Calculated properties

formula	space group	case	experiment	theory	remark	calculated band gap [eV]
Y2RePt3Si4	No. 115	-	-	HISS	-	0.00
InB4N2Sb3	No. 160	-	-	r²SCAN+rVV10	-	0.00
La3Te4	No. 220	+2% [110] uniaxial strain, lateral dimensions fixed	-	HSE06	-	0.00
NaYbSe2	No. 194	-	NaYbSe2 (R-3m): band gap 1.9 eV (optical absorption)	PBEsol	4f levels left out	1.72
Cd2ZnWO6	No. 14	under +3% shear between [001] and [010]	-	HSE06	-	3.96
C24H14N2O2Te2	P21/c	-	-	mBEEF	-	1.17
quartz-type germania	-	+1.5% [1-100] uniaxial strain, lateral dimensions fixed	unstrained GeO2 (hexagonal, quartz type, P3121): band gap 6.6 eV	GLLB-SC	-	6.48
TaNb6	No. 139	-	-	mBEEF	-	0.00
CuAu5Ga2Bi2	P3m1	-	-	PBEsol	-	0.00
Fe7InN2	No. 123	-	-	r2SCAN	-	0.00
Pd3InSn2	No. 191	cell parameters taken from Ni3InSn2	-	HSE06	-	0.00
Mg2ScO4	No. 139	-	-	r2SCAN	-	0.00
Ru9Ni	No. 187	-	-	WC	-	0.00
BaPdSn3	No. 107	-	-	MS1	-	0.00
La2Ni4AuSi3	P-4m2	-	-	HSE06	-	0.00
AuPbBi	No. 156	(0001) biaxial strain, ε = +1%	-	MS0	-	0.00
ordered HgGeSe0.5S0.5	No. 25	-	-	HSE06	-	0.00
Ca3SiO	Imma	+2% uniaxial strain along [100], other dimensions held	unstrained Ca3SiO (Imma): band gap 0.87 eV (powder, diffuse reflectance)	mBJ	-	0.44
RuCoNiAl3	No. 164	P-3m1 ordered phase, 0% dissimilar pairs	-	PBEsol	-	0.00
YMn2Ga2	I4/mmm	-	-	PBEsol+DMFT	not the ground state	0.00
TaCo4Au	No. 216	AFM, alternating (001) planes	-	HSEsol	-	0.00
TaNb2Al12	No. 8	-	-	r2SCAN	-	0.00
Ti2Nb4Mo8AlAg	No. 12	+1.6% uniaxial strain parallel to [100]	-	TM	-	0.00
Mg5PdIn2	No. 139	(001) biaxial strain, ε = +0.5%	-	HSE06	-	0.00
BaIn4O7	Pmmn	-	-	PBE0	-	3.42
VTe (vanadium monotelluride)	No. 63	(001) biaxial strain, ε = +2%	-	HSE06	-	0.20
wurtzite beryllium oxide	No. 186	-	band gap 10.6 eV (wurtzite)	PBEsol	-	7.59
ordered Hg0.5Zn0.5SnSb2	No. 5	-	-	GAM	-	0.00
NaCdBr3	No. 148	-	-	DD-PBE0	-	5.08
carbon dioxide-III	No. 64	-	-	r²SCAN+rVV10	-	7.14
CaZn2O3	No. 71	under an applied pressure of 20 GPa	-	AK13	-	2.48
Ba2ULi2S5	C2/m	-	-	PBEsol	-	0.00